Y₃Co(001) surface in No. 62, t_film = 15.4 Å / DFT (r2SCAN) / N(E) within ~0.2 eV of EF: 1.225 states/eV per atom
Sc₂ZrO in No. 65 / DFT (r2SCAN) / N(E) within ~0.2 eV of EF: 0.879 states/eV per atom / avg. Fermi velocity vF: 3.017 10⁵ m/s
Nb₂Ga₃Al₃ in No. 115, Ta on the Nb site, 1 out of 8 / hybrid DFT (HSE06) / calculated energy gap between occupied and unoccupied states: 0.000 eV
Hf₄InN₃ in No. 194, C on the N site (site 2 of 2), 1 out of 18 / SCAN+rVV10 (remark: doubtful: it includes the strain energy of another functional's geometry) / substitution energy E_sub: 1.25 eV
Hf₂VZn in No. 123, neutral Zn-on-Hf antisite defect, 32-atom host supercell / hybrid DFT (HSE06) / N(E) within ~0.4 eV of EF: 0.478 states/eV per atom / spin polarization near EF: -26.73 % / M_tot per cell: 19.06 μ_B / largest atomic spin magnetic moment: 2.338 μ_B
BaZnGe in No. 63 / DFT (r2SCAN) / V/N: 27.6 A^3/atom; vs measured: BaZnGe (P63/mmc): volume 27.68 Å³/atom (diffraction)
PtNiSb₄ in No. 10 / DFT (r2SCAN) / minimum interatomic distance: 2.526 angstrom
Zn₂InAl₃O₈ in No. 166, neutral Al-on-Zn antisite defect, 28-atom host supercell / hybrid DFT (HSE06) / calculated width of the largest electronic gap close to EF: 4.123 eV / calculated energy gap between occupied and unoccupied states: 0.000 eV